Simulation summary

Cu3HfZr2 (P4/mmm) was studied in r2SCAN meta-GGA (remark: doubtful: the cells may be in different spin or electronic states, so their differences needn't come from the stated change), where its density of states within about 0.2 eV of the Fermi level equals 1.374 states/eV per atom.
Re4S2Te3Se3 (Pm) was studied in r²SCAN+rVV10, where its density equals 9.207 g/cm³, its mean distance to the nearest neighbour equals 2.483 Å, its lattice constant a equals 6.043 Å, its lattice constant b equals 3.187 Å, its lattice constant c equals 13.38 Å and its β of the conventional cell equals 90.28 °.
4H-GaSe (+4.5% shear strain between [1-100] and [11-20]) was studied in rev-vdW-DF2, where its hole mass (harmonic mean over directions) equals 0.191 m_e, its energy relative to the unstrained cell equals 5.271 meV/atom and its shear stress equals 1.510 GPa. In experiments on GaSe (P63mc), the hole mass is 1.33 m_e (film, 2 layers, in the basal plane, room-temperature ARPES).
Within r2SCAN meta-GGA, Zn3NiGd2 (Pmm2) is found to have a net moment of 2.5 μB/atom.